Within MACE-MPA-0 (machine-learned potential), Fe₇Ga (space group I4/mmm) is found to have a mean atomic volume of 12 Å³ per atom.
V₂MoO₈ (space group Cmm2) (uniaxial strain ε = -2% along [001]) was studied in CHGNet 0.3.0 (machine-learned potential), where its mean atomic volume equals 13 Å³ per atom. Experiment gives unstrained V2MoO8 (Cmm2) a volume of 13.18 Å³/atom (diffraction).
TaNb2B6 (space group R-3m) was studied in HISS+SOC, where its mean atomic volume equals 9 Å³ per atom.
Within r2SCAN, Zn₂SiO₄ (space group I-42m) is found to have a mean atomic volume of 12 Å³ per atom. As measured, Zn2SiO4 (R-3) has a volume of 12.42 Å³/atom (diffraction).
Within LDA, In₃AlSbAs₃ (space group Pmm2) (under an applied pressure of 2 GPa) is found to have a mean atomic volume of 27 Å³ per atom.
Within PBEsol, CdZn₃Se₄ (space group Pm) is found to have a mean atomic volume of 24 Å³ per atom.
Within AM05, HfAu2Cu (space group P4/mmm) is found to have a mean atomic volume of 16 Å³ per atom.
Within r2SCAN, MgHg₂O₃ (space group P3m1) is found to have a mean atomic volume of 15 Å³ per atom.
Within PBEsol, KCaBr₃ (space group Cmcm) (biaxially strained by -2.25% in the (001) plane) is found to have a mean atomic volume of 30 Å³ per atom.
Mg₂Cd₃S₄Te (space group R3m) was studied in HSE06, where its mean atomic volume equals 26 Å³ per atom.
Within PBEsol, Ir₆Cu₃MgZn₂ (space group Cmm2) (remark: doubtful: it relaxed to a cell whose proportions differ from the given one's by over 8%) is found to have a mean atomic volume of 14 Å³ per atom.
Within r²SCAN+D3(BJ)-ATM, YAgSe₂ (space group P-3m1) is found to have a mean atomic volume of 24 Å³ per atom.
MgCd₂HgTe₄ (space group P-42m) (under an applied pressure of 1 GPa) was studied in HSE06, where its mean atomic volume equals 34 Å³ per atom.
Within rVV10, Sn₄SeTe₇ (space group Cm) (remark: doubtful: it relaxed to a cell whose proportions differ from the given one's by over 8%) is found to have a mean atomic volume of 35 Å³ per atom.
Er2In2S (space group R-3m) was studied in HSE06, where its mean atomic volume equals 29 Å³ per atom.
Within r2SCAN, Ga₂Al₂N₃As (space group Cmm2) is found to have a mean atomic volume of 13 Å³ per atom.
Within SevenNet-l3i5 (machine-learned potential), Sr2SiF8 (space group C2/m) (+3% uniaxial strain along [001]) is found to have a mean atomic volume of 15 Å³ per atom.
Within HISS, TaW₃ (space group Immm) (biaxially strained by -2% in the (001) plane) is found to have a mean atomic volume of 16 Å³ per atom.
MgCdPb2Sb4 (space group I-4) was studied in LDA, where its mean atomic volume equals 34 Å³ per atom.
GaIn₄As₃P₂ (space group R3m) was studied in PBE0, where its mean atomic volume equals 26 Å³ per atom.
Within PBEsol, MnAlF₅ (space group Immm) is found to have a mean atomic volume of 12 Å³ per atom. In the lab, MnAlF5 (Cmcm) shows a volume of 12.03 Å³/atom (diffraction).
In₄S₄TeSe (space group Imm2) was studied in r²SCAN+D3(BJ), where its mean atomic volume equals 31 Å³ per atom.
Within PET-OMat-S (machine-learned potential), Pb₃O₄ (space group Pbam) (uniaxial strain ε = +4.5% along [010]) is found to have a mean atomic volume of 18 Å³ per atom. When unstrained Pb3O4 (P42/mbc) is measured, the volume is 18.20 Å³/atom (293 K, diffraction).
Y₃NiGa₃Si₂ (space group P-62m) was studied in HSE06, where its mean atomic volume equals 19 Å³ per atom.
C49 TiSi₂ (space group Cmcm) (biaxially strained by -2% in the (100) plane) was studied in HISS, where its mean atomic volume equals 13 Å³ per atom. Experimentally, unstrained TiSi2 (Fddd) has a volume of 14.14 Å³/atom (diffraction).
KNaTeBrCl₅ (space group P1) was studied in PBEsol, where its mean atomic volume equals 32 Å³ per atom.
Within OFR2, Ga₂AlBP₄ (space group P3m1) is found to have a mean atomic volume of 18 Å³ per atom.
BaAuZnGe₂ (space group I4mm) was studied in r2SCAN, where its mean atomic volume equals 22 Å³ per atom.
Within r2SCAN, Cd₅ZnTe₃SSe₂ (space group Cm) is found to have a mean atomic volume of 30 Å³ per atom.
Sn₃S₂Se₄ (space group P3m1) (uniaxial strain ε = -1% along [0001]) was studied in SevenNet-l3i5+D3(BJ) (machine-learned potential), where its mean atomic volume equals 25 Å³ per atom.
Pt₃Cu₂Ga (space group P2/m) was studied in r2SCAN, where its mean atomic volume equals 14 Å³ per atom.
Within vdW-DF-cx, YScCu2Ga2 (space group P-3m1) (at 3 GPa) is found to have a mean atomic volume of 17 Å³ per atom.